Calculated properties

Experimentally, VRu (Pm-3m) has a volume of 13.37 Å³/atom (diffraction). B2 VRu (space group Pm-3m) was studied in r²SCAN, where its mean atomic volume equals 14 Å3/atom.

Within PET-OMAD-S (machine-learned potential), an ultrathin sheet of InI (indium monoiodide) (both in-plane lattice constants changed by -1.6%) is found to have a strain energy E<sub>s</sub> of 2.896 meV/atom and an average in-plane stress (tensile positive) of -0.523 N/m.

Y<sub>4</sub>MgZnSe<sub>8</sub> (space group No. 216) was studied in PBE0@PBE, where its calculated minimum direct band gap equals 2.257 eV.

Within GFN1-xTB (tight binding), W<sub>3</sub>MoSe<sub>8</sub> (space group No. 25) (uniaxially strained by +1.2% along [010]) is found to have a hole conductivity effective mass (directional harmonic mean) of 0.922 m_0, a strain energy E<sub>s</sub> of 0.616 meV/atom and a uniaxial stress (+ tensile, − compressive) of 0.841 GPa.